compound	symmetry	case	method	remark	result	measured
hexagonal RbFeI3	P63/mmc	90° magnetic spiral	LDA	-	calculated band gap 0.00 eV	-
trigonal Cu2SnP2	P-3m1	-	LAK	-	calculated band gap 0.00 eV	-
orthorhombic TiNbW2Al12	Pmmm	+0.5% strain applied along the [100] axis	r²SCAN	-	lattice constant a 3.823 Å; lattice constant b 7.605 Å; lattice constant c 8.391 Å; density 5.665 g/cm³; mean distance to the nearest neighbour 2.689 Å; shortest distance from Al to its first shell of neighbours 2.674 Å	-
LaPd3Ni2	P6/mmm	-	r²SCAN	-	density 9.528 g/cm³; mean distance to the nearest neighbour 2.640 Å; lattice constant a 5.333 Å; lattice constant c 4.073 Å; mean distance from the Pd site to its 8 nearest neighbours 2.610 Å	-
trigonal TeAs2	P-3m1	-	r²SCAN+D3(BJ)	-	volume 24.7 Å³/atom	-
K2PbI4	Imma	-	LDA	doubtful: it includes the strain energy of another functional's geometry	formation energy -1.32 eV/atom	-
tetragonal LuScCu2O2Se2	P4mm	-3% strain applied along the [110] axis	PBEsol	doubtful	mean electron effective mass 1.15 m_e	-
orthorhombic Sn3Pb3C4Ge2	Pmm2	-	BEEF-vdW	-	volume 22.5 Å³/atom	-
TiSn2O6	P-31m	on the lattice of ZrSn2O6	HSE06	-	calculated band gap 3.55 eV	-
Zn4STe3	P3m1	-	vdW-DF-cx	-	mean electron effective mass 0.14 m_e	-
hexagonal MoAl3	P63/mmc	-	r²SCAN	-	volume 14.9 Å³/atom	MoAl3 (Cm): volume = 15.11 Å³/atom (diffraction)
tetragonal AlB4N5	I-4m2	-1.5% (100) biaxial strain, out-of-plane dimension fixed	r²SCAN	-	hole mass (harmonic mean over directions) 0.939 m_e; energy relative to the unstrained cell 9.427 meV/atom; mean in-plane stress, positive in tension -14.82 GPa	-
orthorhombic CaCuBi	Pnma	-	SOGGA	-	bulk modulus 57 GPa	-
2H-barium nickelate	P63/mmc	+2% isotropic strain within the (11-20) plane	HSE06	-	volume 13.6 Å³/atom	unstrained BaNiO3 (P63/mmc): volume = 13.20 Å³/atom (diffraction)
cubic HfTa	Pm-3m	-0.75% isotropic strain within the (001) plane	LDA	-	volume 18.5 Å³/atom	-
rhombohedral elemental mercury	-	-	LDA	doubtful	mean Fermi velocity 13.38 10⁵ m/s	-
LaCo2B2	I4/mmm	+3% uniaxial strain along [001]	PBEsol	-	volume 13.0 Å³/atom	-
rhombohedral RbCrSe2	R-3m	in the CsCrSe2 lattice	HSE06	-	calculated band gap 1.63 eV	-
α-krypton difluoride	-	at 1.5 GPa	rev-vdW-DF2	-	mean electron effective mass 0.96 m_e	-
hexagonal Mo2CrN	P63/mmc	-	r²SCAN+rVV10	-	net magnetic moment 0.66 μB/atom	-
tetragonal Ga4AlAs5	I-4	+1.5% (001) biaxial strain, out-of-plane dimension fixed	HSE06@PBE	-	calculated band gap 1.22 eV	Al0.2Ga0.8As (alloy, F-43m): band gap = 1.7 eV (film, host layers of quantum well solar cell)
tetragonal La2BiAlO6	I4/m	-	MACE-MPA-0+D3(BJ) (machine-learned potential)	-	formation energy -2.87 eV/atom	-
Fe3Co3Mn2	Fmmm	-	RPA@PBEsol	doubtful: it includes the strain energy of another functional's geometry	formation energy 0.01 eV/atom	-
cubic BaPbSc4O8	F-43m	-	SevenNet-0 (machine-learned potential)	-	shear modulus (Hill average) 21.48 GPa; Young's modulus (Hill average) 60.71 GPa; elastic constant C11 132.5 GPa; elastic constant C12 107.9 GPa; elastic constant C44 31.22 GPa; Poisson's ratio (Hill average) 0.413	-